* tetragonal RuO2 [P42/mnm, tetragonal]: DFT (PBEsol) mean atomic volume 10.3 A^3/atom [measured: volume 10.45 Å³/atom (diffraction)]